{"compound": "ScZn3", "space_group": "P63/mmc", "method": "BLYP", "density of states within about 0.2 eV of the Fermi level [states/eV per atom]": 0.496}
{"compound": "Ca2La4Hf2ON", "space_group": "I4/mmm", "method": "HSE06 hybrid DFT", "volume [Å³/atom]": 25.7}
{"compound": "MoPt", "space_group": "Pmma", "system": "-1.6% biaxial strain in the (010) plane", "method": "SevenNet-l3i5 (machine-learned potential)", "volume [Å³/atom]": 15.2}
{"compound": "triclinic Mg2V2O7", "system": "uniaxially strained by +1.6% along [100]", "observed": "Mg2V2O7 (triclinic, P-1): a = 4.93, b = 5.42, c = 10.679 Å (powder XRD, on the paper's own axes); unstrained Mg2V2O7 (triclinic, P-1): density = 3.1 g/cm³ (observed density)", "method": "r2SCAN meta-GGA", "lattice constant a [Å]": 5.010, "lattice constant b [Å]": 5.383, "lattice constant c [Å]": 10.53, "density [g/cm³]": 3.272, "mean distance to the nearest neighbour [Å]": 1.759, "shortest distance from Mg to its first shell of neighbours [Å]": 1.988}
{"compound": "NiCu2", "space_group": "P-3m1", "method": "CHGNet 0.3.0 (machine-learned potential)", "lowest optical phonon at the zone centre (negative if imaginary) [cm⁻¹]": 81.13}
{"compound": "Sc2CrMn2Fe", "space_group": "C2/m", "method": "DFT (PBEsol)", "remark": "doubtful", "longitudinal speed of sound in a polycrystal [km/s]": 6.030, "transverse speed of sound in a polycrystal [km/s]": 2.941, "elastic Debye temperature [K]": 412.0}
{"compound": "TeSe3O12", "space_group": "P2", "system": "+4.5% shear strain between [001] and [010]", "method": "HSE06 hybrid DFT", "computed band gap [eV]": 2.81}
{"compound": "BeO", "space_group": "P63/m", "system": "under 6 GPa", "method": "r2SCAN meta-GGA", "change in volume [%]": -3.141}
{"compound": "chalcopyrite CuGaS2", "system": "-0.75% (001) biaxial strain", "method": "r2SCAN meta-GGA", "lowest optical phonon at the zone centre (negative if imaginary) [cm⁻¹]": 84.37}
{"compound": "Au2CdGeSe2Te2", "space_group": "C2", "method": "r2SCAN meta-GGA", "remark": "doubtful: it includes the strain energy of another functional's geometry", "energy of formation [eV/atom]": -0.19}
{"compound": "MgZnO2", "space_group": "R-3m", "method": "PET-MAD-S 1.6 (machine-learned potential)", "volume [Å³/atom]": 9.5}
{"compound": "GaAsS4", "space_group": "I-4", "method": "r2SCAN meta-GGA", "lowest optical phonon at the zone centre (negative if imaginary) [cm⁻¹]": 92.05, "mean lattice thermal conductivity at 300 K [W/(m K)]": 5.358, "lattice thermal conductivity across the c axis at 300 K [W/(m K)]": 4.544, "lattice thermal conductivity along the c axis at 300 K [W/(m K)]": 6.987, "mean lattice thermal conductivity at 300 K with a single isotope of each element [W/(m K)]": 5.399}